Relaxed structures from a DFT study of Er on Li's site in LiNbO3 (R3c)

They can include metastable forms and reference structures, such as a clean host or a free molecule. Learned potentials proposed many of the starting structures, and made any amorphous part.

A periodic cell (ErLi15Nb16O48, charge +1, net moment 1 μB), relaxed in DD-RSH-CAM with forces of up to 0.17 eV/Å left:
80
Lattice="-5.1376 -8.8986 0 -10.2753 0 0 -5.1376 -2.9662 -9.2559" pbc="T T T"
Li -12.807 -7.36 -9.237
Li -7.732 -7.402 -9.242
Li -10.266 -2.986 -9.246
Nb -17.783 -10.35 -8.566
Nb -15.475 -6.104 -8.58
Nb -12.935 -10.273 -8.544
Nb -10.268 -5.926 -8.49
O -9.302 -10.68 -7.771
O -14.876 -4.397 -7.766
O -6.684 -2.717 -7.785
O -14.496 -10.584 -7.625
O -17.341 -8.848 -7.584
O -12.234 -8.838 -7.63
O -14.399 -7.251 -7.618
O -9.277 -7.236 -7.638
O -11.908 -6.151 -7.639
O -6.793 -6.174 -7.616
O -9.64 -4.412 -7.63
O -11.801 -2.794 -7.611
Li -10.226 -8.96 -7.034
Li -12.887 -4.459 -7.02
Li -7.669 -4.425 -7.028
Li -15.406 -8.896 -6.847
Nb -5.1 -2.971 -6.277
Nb -12.846 -7.403 -6.194
Nb -7.691 -7.41 -6.206
Nb -10.272 -2.961 -6.191
O -10.861 -10.339 -5.424
O -6.156 -4.238 -5.408
O -13.778 -3.218 -5.38
O -8.627 -3.148 -5.356
O -16.026 -10.353 -5.302
O -13.852 -8.699 -5.308
O -8.711 -8.715 -5.344
O -16.364 -7.634 -5.292
O -11.22 -7.622 -5.314
O -13.48 -5.89 -5.341
O -8.329 -5.885 -5.331
O -11.265 -4.274 -5.31
Li -12.775 -10.358 -4.709
Li -10.252 -5.933 -4.703
Li -5.154 -5.886 -4.673
Li -12.843 -1.506 -4.674
Nb -10.261 -8.884 -3.967
Nb -7.708 -4.455 -3.976
Nb -15.409 -8.89 -3.877
Nb -12.805 -4.452 -3.938
O -11.883 -9.171 -3.09
O -6.676 -5.698 -3.073
O -9.312 -4.637 -3.079
O -12.255 -2.935 -3.062
O -4.127 -1.334 -3.06
O -9.648 -7.436 -3.025
O -11.84 -5.748 -3.025
O -4.198 -4.675 -3.042
O -7.059 -2.911 -3.039
O -6.731 -9.114 -2.946
O -14.807 -7.42 -2.92
O -9.308 -1.258 -2.92
Li -5.129 -2.976 -2.367
Li -12.802 -7.484 -2.296
Li -7.638 -7.388 -2.313
Li -10.309 -2.927 -2.295
Nb -10.215 -5.907 -1.717
Nb -7.591 -1.572 -1.663
Nb -5.107 -5.794 -1.638
Nb -2.71 -1.506 -1.641
O -13.291 -8.841 -0.778
O -6.233 -7.11 -0.776
O -11.314 -1.811 -0.759
O -8.326 -8.891 -0.708
O -13.859 -6.153 -0.669
O -8.649 -6.146 -0.696
O -5.786 -4.357 -0.713
O -3.618 -2.819 -0.716
O -8.708 -2.7 -0.702
O -6.029 -1.709 -0.701
O -11.313 -7.193 -0.637
O -10.905 -4.373 -0.649
Er -15.381 -8.899 -0.254

A periodic cell (ErLi15Nb16O48, charge +1, net moment 1 μB), relaxed in DD-RSH-CAM with forces of up to 0.16 eV/Å left:
80
Lattice="-5.1376 -8.8986 0 -10.2753 0 0 -5.1376 -2.9662 -9.2559" pbc="T T T"
Li -7.759 -7.388 -9.255
Li -12.815 -7.35 -9.227
Nb -17.855 -10.351 -8.544
Nb -12.931 -10.292 -8.546
Nb -15.478 -6.032 -8.545
Nb -10.19 -5.926 -8.533
O -9.301 -10.674 -7.779
O -14.849 -4.409 -7.754
O -6.665 -2.732 -7.775
O -14.4 -7.259 -7.652
O -11.897 -6.189 -7.659
O -14.492 -10.585 -7.624
O -17.333 -8.861 -7.621
O -12.226 -8.861 -7.64
O -9.259 -7.254 -7.599
O -6.775 -6.187 -7.603
O -9.655 -4.396 -7.617
O -11.814 -2.777 -7.633
Li -10.264 -8.915 -7.005
Li -12.85 -4.477 -7.045
Li -7.695 -4.421 -7.013
Li -15.388 -8.878 -6.871
Nb -12.822 -7.374 -6.24
Nb -7.724 -7.417 -6.185
Nb -10.278 -2.966 -6.194
Nb -5.137 -2.962 -6.245
O -10.884 -10.327 -5.421
O -13.478 -5.877 -5.352
O -6.167 -4.242 -5.399
O -13.798 -3.205 -5.389
O -16.026 -10.353 -5.31
O -13.845 -8.682 -5.34
O -8.702 -8.737 -5.338
O -16.369 -7.64 -5.302
O -11.213 -7.622 -5.333
O -8.339 -5.892 -5.311
O -11.28 -4.27 -5.318
O -8.646 -3.171 -5.331
Li -12.825 -10.341 -4.695
Li -10.279 -5.942 -4.682
Li -5.155 -5.905 -4.692
Li -12.855 -1.508 -4.675
Nb -15.388 -8.879 -3.904
Nb -10.29 -8.884 -3.944
Nb -12.819 -4.453 -3.943
Nb -7.727 -4.457 -3.94
O -11.908 -9.143 -3.081
O -6.686 -5.707 -3.075
O -4.208 -4.666 -3.051
O -12.268 -2.928 -3.074
O -7.059 -2.925 -3.052
O -4.178 -1.319 -3.094
O -9.659 -7.385 -3.022
O -11.848 -5.738 -3.021
O -9.326 -4.667 -3.016
O -6.677 -9.099 -2.925
O -14.789 -7.402 -2.944
O -9.28 -1.267 -2.95
Li -12.837 -7.473 -2.35
Li -7.664 -7.392 -2.338
Li -5.105 -2.952 -2.326
Li -10.324 -2.919 -2.313
Nb -7.604 -1.581 -1.651
Nb -2.696 -1.469 -1.68
Nb -10.271 -5.938 -1.639
Nb -5.106 -5.793 -1.644
O -13.307 -8.848 -0.768
O -6.235 -7.103 -0.78
O -8.312 -8.866 -0.693
O -11.266 -7.223 -0.711
O -13.836 -6.163 -0.686
O -8.673 -6.141 -0.699
O -10.895 -4.472 -0.688
O -5.802 -4.384 -0.717
O -8.684 -2.737 -0.702
O -11.243 -1.917 -0.713
O -6.033 -1.701 -0.71
O -3.651 -2.869 -0.636
Er -15.429 -8.926 -0.301
Li -5.112 -0.038 -0.002
